Computed values

| compound | symmetry | functional | cell volume per atom [Å³ per atom] | experiment |
|---|---|---|---|---|
| Sr2ZnSnN | P21/m | r2SCAN+rVV10 | 25.1 | - |
| GdAg2O4 | C2/c | r²SCAN | 12.9 | - |
| K3ThU2O9 | P3m1 | r2SCAN+U | 16.6 | - |
| Cs2Sn2O3 | I213 | r2SCAN+rVV10 | 25.3 | Cs2Sn2O3 (Pnma): volume 26.63 Å³/atom (diffraction) |
| BaOs2Si2 | Fddd | r²SCAN | 20.5 | - |
| CaCo2Ga2 | P4/nmm | r²SCAN | 16.6 | - |
| Ca2Pd4InSn | P-3m1 | r²SCAN | 20.7 | - |
| ScPtCu | Cmcm | r²SCAN | 16.3 | - |
| YPSe2S2 | P-1 | r2SCAN+rVV10 | 25.8 | - |
| C5H6BrNO4S | P21/c | r2SCAN+rVV10 | 11.2 | volume 11.81 Å³/atom (185 K, diffraction) |
| NH4AuI3 | P-1 | r2SCAN+rVV10 | 21.4 | - |
| Sc3AgAl | Cmcm | r²SCAN | 21.0 | - |
| LiVHP3O10 | P2/c | r2SCAN+U | 13.4 | - |
| Ac2UNpO8 | P-1 | r²SCAN | 15.2 | - |
| Y7Ni2Se2 | Imm2 | r²SCAN | 24.8 | - |
| CsLiHfSe3 | P21/m | r2SCAN+rVV10 | 28.1 | - |